Simulation summary

| formula | space group | system | expt. | theory | remark | result |
|---|---|---|---|---|---|---|
| Hf2Zr4C3N3 | C2/m | +1.2% biaxial strain in the (100) plane | - | PET-OMAD-S (machine-learned potential) | - | elastic strain energy 5.109 meV/atom; mean in-plane stress σ∥ (positive = tensile) 5.608 GPa |
| ordered Cd0.5Zn0.5S0.75Se0.25 | P3m1, #156 | (0001) biaxial strain, ε = +0.5% | - | Stillinger-Weber (force field) | - | atomic volume 23.0 Å3/atom |
| Mg2SiO4 (dimagnesium silicate) | Fd-3m, #227 | shear strain of +1.8% between the [001] and [110] directions | unstrained Mg2SiO4 (spinel, Fd-3m): highest zone-centre phonon 837 cm⁻¹ (powder, micro-Raman) | rigid-ion Morse (force field) | without LO-TO splitting | ω_max(Γ) 882 cm^-1 |
| HgZrCO | P3m1, #156 | - | - | mBJ | - | hole effective mass (harmonic mean over directions) 1.545 m₀ |
| Lu2ZnS4 | Fd-3m, #227 | - | - | RPBE | doubtful: it includes the strain energy of another functional's geometry | enthalpy of formation -1.57 eV atom⁻¹ |
| ZrN (zirconium(III) nitride) | P6_3/mmc, #194 | - | ZrN (Fm-3m): volume 11.99 Å³/atom (diffraction) | PET-OMAD-S (machine-learned potential) | - | atomic volume 11.7 Å3/atom |
| MgFe2B2 | I4/mmm, #139 | - | - | PET-OMat-S (machine-learned potential) | not the ground state | enthalpy of formation -0.17 eV atom⁻¹ |
| 3R-MoSSe | R3m, #160 | - | - | GFN1-xTB (tight binding) | doubtful: it relaxed to a cell whose proportions differ from the given one's by over 8% | theoretical lowest direct bandgap 1.319 eV |
| HfO2 | C2/m | - | HfO2 (P21/c): volume 11.53 Å³/atom (diffraction) | DFT (PBE) | - | atomic volume 14.7 Å3/atom |
| SbGaSe2Te | Cm, #8 | (100) biaxial strain, ε = -1.5% | - | PBE+D3(BJ) | - | lattice parameter a 19.21 Å; length of lattice vector b 3.874 Å; lattice parameter c 6.810 Å; density ρ 6.289 g/cc; avg. NN distance rNN 2.735 Å; minimum first-shell distance around Se 2.570 Å |
| TaGe | P6_3/mmc, #194 | - | - | DFT (PBEsol) | doubtful | DOS near EF (about ±0.2 eV) 0.507 states/eV per atom |
| Sn3SeTe2 | P-3m1 | +2.4% biaxial strain in the (0001) plane, other dimensions held | - | DFT (PBE) | - | elastic strain energy 11.08 meV/atom; mean in-plane stress σ∥ (positive = tensile) 2.187 GPa |
| SnTeSe | Cm | - | - | DFT (PBEsol) | - | atomic volume 28.9 Å3/atom |
| Y2CoGa8 | P4/mmm | +1.6% biaxial strain in the (110) plane | - | DFT (PBE) | - | DOS near EF (about ±0.4 eV) 0.338 states/eV per atom |
| CoAg2Cu | P2/m, #10 | (010) biaxial strain, ε = +0.8% | - | MACE-MPA-0 (machine-learned potential) | - | atomic volume 15.1 Å3/atom |
| MoTaN2 | P-6m2 | - | - | DFT-LDA | - | DOS near EF (about ±0.2 eV) 0.500 states/eV per atom; average Fermi velocity 3.672 10⁵ m/s |
| Mn2V2Ta2O9 | P-3c1, #165 | - | - | DFT (r2SCAN) | - | net magnetic moment μ 0.00 μB/atom |
| anatase titanium(IV) oxide | - | (110) biaxial strain, ε = -2% | unstrained TiO2 (anatase, I41/amd): electron mass 1 m_e (smallest effective mass, slightly oxygen-deficient) | GFN1-xTB (tight binding) | doubtful | average electron effective mass 1.01 m₀ |
| YSc2GaN4 | C2/m, #12 | -1.2% [001] uniaxial strain | - | MACE-MPA-0 (machine-learned potential) | - | atomic volume 12.1 Å3/atom |
| BaLiAgGeSe4 | I-4, #82 | +1% [001] uniaxial strain | - | WC | - | elastic strain energy 0.254 meV/atom; σ_uniaxial (tensile > 0) 0.300 GPa |
| VPtS2Se2 | P3m1, #156 | - | - | DFT-LDA | - | DOS near EF (about ±0.2 eV) 0.460 states/eV per atom; spin polarization near the Fermi level 68.77 %; max. atomic spin moment ms 1.171 Bohr magnetons |
| MgZn2Se3 | Imm2, #44 | uniaxial ε_[001] = +4.5%, ε⊥ = 0 | - | RPBE | - | hole effective mass (harmonic mean over directions) 0.319 m₀; elastic strain energy 10.04 meV/atom; σ_uniaxial (tensile > 0) 2.843 GPa |
| MnZn4 | Im-3m, #229 | - | - | DFT (r2SCAN) | not the ground state | net magnetic moment μ 0.00 μB/atom |
| TiNb2Mo5 | Cm | - | - | DFT-LDA | doubtful: it includes the strain energy of another functional's geometry | enthalpy of formation -0.10 eV atom⁻¹ |